Simulation summary

Calculations on trigonal Na2 S1 Se3 Ta2 (P3m1, #156) (-1% (0001) biaxial strain) with PBEsol yield a mean electron mass of 0.44 electron masses.
Calculations on cubic Fe1 Ni1 (Pm-3m, #221) with MACE-MPA-0 (machine-learned potential) yield a volume of 11.7 Å³ per atom. When Fe1 Ni1 (P4/mmm) is measured, the volume is 11.49 Å³/atom (diffraction).